According to HSE06+D3, C2H3P in Cmc21 (at 4.5 GPa) has a calculated smallest direct gap of 3.754 eV. At the hybrid DFT (HSE06) level, α-Ga2O3 in R-3c, #167 shows a calculated smallest direct gap of 4.854 eV. In experiments on it, the smallest direct gap is 5.3 eV (α (corundum)). At the DFT (r2SCAN) level, SrSnO3 in Imma (+1% biaxial strain in the (100) plane) shows a mean electron mass of 0.33 m_e. At the PET-OMat-S (machine-learned potential) level, Pb5Si4C3 in Pm, #6 (remark: without LO-TO splitting) shows a top optical phonon of 1382 cm-1. At the DFT (r2SCAN) level, Ba2IrRuIn4 in Amm2, #38 shows an energy of formation of -0.38 eV/atom. At the rev-vdW-DF2 level, Sr2BiI in R-3m, #166 shows a hole mass (harmonic mean over directions) of 0.358 m_e, a shear modulus (Hill average) of 13.49 GPa, a Young's modulus (Hill average) of 33.70 GPa, an elastic constant C11 of 44.10 GPa and an elastic constant C12 of 14.17 GPa. According to hybrid DFT (HSE06), TiTa5Ge3 in R3, #146 ((0001) in-plane biaxial strain of -0.8%) has a calculated band gap of 0.00 eV. According to r2SCAN+rVV10, AlBNP in C2/m (at 10 GPa) has a lattice constant a of 11.87 Å, a lattice constant b of 3.177 Å, a lattice constant c of 5.547 Å, a density of 2.928 g/cm³, a mean distance to the nearest neighbour of 1.648 Å and a shortest distance from Al to its first shell of neighbours of 1.851 Å. According to DFT (PBEsol), Hg2Mg3SSe4 in R3m, #160 has a volume of 26.5 Å³/atom. At the r2SCAN+D3(BJ) level, Bi3Se4 in R-3m, #166 (pressurized to 0.5 GPa) shows a density of states within about 0.2 eV of the Fermi level of 0.387 states/eV per atom. According to BLYP, monoclinic W18O49 ((001) in-plane biaxial strain of +0.75%) has a density of states within about 0.4 eV of the Fermi level of 0.188 states/eV per atom. According to PET-OMAD-S (machine-learned potential), Pb4N2HCl in R-3m has a bulk modulus of 49 GPa. According to DFT (r2SCAN), Zr3Au2 in I4/mmm, #139 has a volume of 20.6 Å³/atom. According to PBEsol+D3, C14H20CuF12N2O2 in P2/c, #13 (pressurized to 1.5 GPa) has a net moment of 0.02 μB/atom. According to hybrid DFT (HSE06), ZrNbCu2Sn4 in Cm, #8 (remark: doubtful: it includes the strain energy of another functional's geometry) has an energy of formation of -0.23 eV/atom. At the DFT (r2SCAN) level, Nb3Sb in Pm-3n, #223 (under uniaxial strain of +2% in the [001] direction) shows a volume of 18.6 Å³/atom. In experiments on unstrained Nb3Sb (Pm-3n), the volume is 18.19 Å³/atom (diffraction).